First-principles data

GFN1-xTB (tight binding) predicts that beta-Si3N4 (P63/m, no. 176) (relaxed from P63/m) has a calculated band gap E_g of 4.86 eV. Measurements on Si3N4 (amorphous) find a band gap of 5.0 eV (298 K). DFT (PBE) gives NdAuAl (P63/mmc) a calculated band gap E_g of 0.00 eV. PBE0 gives Al1 S1 Se1 Tl1 (R3m, no. 160) (biaxial ε_∥ = +2.25%, (0001) plane) (remark: doubtful: the step to a band edge, which was taken from another method's bands, may not hold here) a calculated band gap E_g of 0.93 eV. HSE06@PBE predicts that ordered In0.75Ga0.25P (P-4m2, no. 115) (biaxial ε_∥ = -1.6%, (001) plane) has a calculated band gap E_g of 1.35 eV. When In0.75Ga0.25P (P63mc) is measured, the band gap is 1.6 eV (nanostructure, 10 K, photoluminescence assigned to band-to-band emission). HSE06@PBE predicts that I1 Tl1 (F-43m, no. 216) has a calculated band gap E_g of 3.30 eV. Measurements on I1 Tl1 (Cmcm) find a band gap of 2.79 eV. DFT (PBEsol) predicts that Al1 Ga1 N5 Sc3 (I4mm, no. 107) (biaxial ε_∥ = +0.75%, (001) plane) has a calculated band gap E_g of 0.24 eV. PBEsol+D3 gives ordered GaTe0.5Se0.5 (P-6m2, no. 187) (at 2 GPa) a calculated band gap E_g of 0.21 eV. When GaTe0.5Se0.5 (alloy, monoclinic, C2/m) is measured, the band gap is 1.8 eV (nanostructure, photoluminescence). r2SCAN meta-GGA gives Bi1 Cu1 F1 N1 (P3m1, no. 156) (lattice parameters set to CuInNF values) (remark: doubtful: the gap is so narrow that the bands may be crossed or inverted) a calculated band gap E_g of 0.06 eV. GW (G0W0 from PBE) predicts that B1 BaSe (biaxial ε_∥ = +1.6%, (001) plane) has a calculated band gap E_g of 3.22 eV. Measurements on unstrained BaSe (NaCl structure, Fm-3m) find a band gap of 3.42 eV (2 K, indirect, X-Gamma). SCAN predicts that Pt1 Si4 Ti1 Zr2 (Pm, no. 6) (ε_biax = +2% in the (001) plane, all other strains zero) has a calculated band gap E_g of 0.00 eV. HSE06 hybrid DFT predicts that tetragonal PbTiO3 (biaxial ε_∥ = +3.6%, (100) plane) has a calculated band gap E_g of 2.98 eV. LDA+SOC gives Al1 N1 P1 Sb1 (P3m1, no. 156) a calculated band gap E_g of 0.00 eV. DFT (PBEsol) gives Co2 Sr1 (Fd-3m, no. 227) a calculated band gap E_g of 0.00 eV. DFT-LDA predicts that S1 Zr1 (P4/nmm, no. 129) (biaxial ε_∥ = +2%, (100) plane) has a calculated band gap E_g of 0.00 eV. Measurements on unstrained S1 Zr1 (NaCl type, Fm-3m) find a band gap of 0 eV (a metal, no gap). HSE06@PBE gives I2 O5 (P21/c, no. 14) a calculated band gap E_g of 4.04 eV. DFT (PBEsol) predicts that YSc7N8 (P4/mmm) has a calculated band gap E_g of 0.00 eV. GW (G0W0 from PBE) gives ordered Sn0.5Ge0.5N (Ima2, no. 46) a calculated band gap E_g of 1.19 eV. DFT (PBE) gives Hf2 N1 (P42/mnm, no. 136) (biaxial ε_∥ = +1.5%, (001) plane) a calculated band gap E_g of 0.00 eV. optB88-vdW predicts that ordered SnS0.25Se0.75 (Pmm2, no. 25) has a calculated band gap E_g of 0.43 eV. Measurements on SnS0.25Se0.75 (alloy, Pnma) find a band gap of 0.94 eV (300 K). DFT (PBE) gives Fe1 O3 Sb1 (R3c, no. 161) a calculated band gap E_g of 0.96 eV. r2SCAN meta-GGA predicts that C1 Lu1 Ni2 P2 (I4/mmm, no. 139) has a calculated band gap E_g of 0.00 eV. HSE06@PBE gives β-Ga2O3 (C2/m, no. 12) (biaxial ε_∥ = +1.5%, (010) plane) a calculated band gap E_g of 3.82 eV. Experimentally, unstrained Ga2O3 (beta (monoclinic), C2/m) has a band gap of 4.7 eV (XPS O 1s energy loss). BLYP gives bcc Mo a calculated band gap E_g of 0.00 eV. Measurements on Mo (Im-3m) find a band gap of 0 eV (a metal, no gap). RPBE gives Ge2 Hf1 O6 Sn1 (I4mm, no. 107) (at 6 GPa) a calculated band gap E_g of 1.64 eV.